Computed values

Task: estimate the r²SCAN+D4 result for Ag$_4$HClBr$_2$ (space group P2/m).
Answer: ΔH$_f$ -0.37 eV per atom

Q: What does rVV10 give for Sb4O2S2TeSe (space group Cm)?
A: The cell volume per atom is 24.9 A^3/atom.

Q: What does vdW-DF3-opt2 give for AuBrCl (space group P2$_1$/m)?
A: The average DOS within approximately ±0.2 eV of the Fermi level is 0.723 states/eV per atom.

Q: What does SevenNet-l3i5 (machine-learned potential) give for LaIr2B2 (space group Fddd)?
A: The cell volume per atom is 15.5 A^3/atom.

Q: What does SCAN+rVV10 give for Pd3SeS5 (space group R3)?
A: The cell volume per atom is 18.1 A^3/atom.

Q: What does PBEsol+DMFT give for Ni$_4$TeS$_3$ (space group Pm)?
A: The computed energy band gap is 0.00 eV.

Task: estimate the r²SCAN result for In$_2$B$_3$P$_5$ (space group Imm2).
Answer: ΔH$_f$ -0.13 eV per atom

Task: estimate the r²SCAN+rVV10 result for PdTe$_5$ (space group Cmmm) (pressurized to 1.5 GPa).
Answer: cell volume per atom 28.4 A^3/atom

Task: estimate the r²SCAN result for SnCu$_3$ (space group P6$_3$/mmc) (under biaxial strain of -1% in the (0001) plane) (remark: without LO-TO splitting).
Answer: highest optical phonon frequency at Γ 223 cm-1

Q: What does GGA-PBEsol give for InCu$_2$BTe$_2$Se$_2$ (space group P1) (remark: without LO-TO splitting)?
A: The highest optical phonon frequency at Γ is 521 cm-1.

Q: What does HSE give for MgCd3Hg2S6 (space group P3m1) (+1.6% uniaxial strain along [11-20])?
A: The mean transverse normal strain is -0.572 %.

Q: What does GGA-PBEsol give for HfZnIn$_2$N$_4$ (space group Pm)?
A: The cell volume per atom is 14.4 A^3/atom.

Q: What does HISS give for InGaNBi (space group Pm)?
A: The average DOS within approximately ±0.2 eV of the Fermi level is 0.184 states/eV per atom.

Task: estimate the HSE result for Cr$_4$MnCaSe$_8$ (space group F-43m) (under uniaxial strain of -1% in the [111] direction).
Answer: cell volume per atom 23.0 A^3/atom

Task: estimate the HSE result for W3Si4 (space group I4/mmm) (+3.38% shear strain between [110] and [001]).
Answer: average DOS within approximately ±0.2 eV of the Fermi level 0.161 states/eV per atom, strain energy per atom 11.52 meV per atom and σ$_{shear}$ 7.980 GPa

Task: estimate the vdW-DF3-opt2 result for Ag$_2$CsF$_3$ (space group Immm).
Answer: computed lowest direct bandgap 1.280 eV

Q: What does r²SCAN+rVV10 give for AlRh$_2$Nb (space group P4/mmm) (keeping the MoRh$_2$Al lattice)?
A: The resistivity–mean free path product in the basal plane is 7.953 10⁻¹⁶ Ω m² and the c-axis resistivity–mean free path product is 8.448 10⁻¹⁶ Ω m².

Q: What does r²SCAN give for FeCuBaYO$_5$ (space group P4mm) (remark: not the ground state; without LO-TO splitting)?
A: The highest optical phonon frequency at Γ is 631 cm-1.
Measurements on FeCuBaYO5 (alloy, P4/mmm) find a highest zone-centre phonon of 675 cm⁻¹ (300 K, Raman).

Q: What does r²SCAN give for AuPdCa$_2$P$_2$ (space group P-6m2)?
A: The average DOS within approximately ±0.2 eV of the Fermi level is 0.189 states/eV per atom, the ħω_p (directional average) is 4.108 eV, the unscreened plasma energy in the basal plane is 5.029 eV, the direction-averaged ρλ is 26.02 10⁻¹⁶ Ω m² and the resistivity–mean free path product in the basal plane is 17.36 10⁻¹⁶ Ω m².

Q: What does LDA give for La2YAlO6 (space group R-3)?
A: The cell volume per atom is 12.5 A^3/atom.

Task: estimate the rVV10 result for Au$_2$CuAsSe$_4$ (space group I-42m).
Answer: average DOS within approximately ±0.2 eV of the Fermi level 0.521 states/eV per atom

Task: estimate the r²SCAN result for KNaMg2As2 (space group P4mm) (remark: doubtful).
Answer: hole effective mass (harmonic mean over directions) 0.411 m₀

Task: estimate the GGA-PBEsol result for SnZn$_2$In$_3$ (space group P4/mmm).
Answer: lowest optical phonon frequency at Γ (imaginary shown as negative) 19.17 cm-1

Q: What does PET-OMAD-S (machine-learned potential) give for Ga$_2$CaSe$_2$Te$_2$ (space group C2)?
A: The Voigt–Reuss–Hill shear modulus is 7.44 GPa, the Hill Young's modulus E$_H$ is 19.01 GPa, the Voigt-Reuss-Hill Poisson ratio ν$_{VRH}$ is 0.277, the polycrystalline longitudinal sound velocity is 2.218 km s⁻¹, the transverse acoustic velocity v$_T$ in polycrystalline form is 1.232 km s⁻¹ and the Debye temperature from elastic wave velocities is 133.5 K.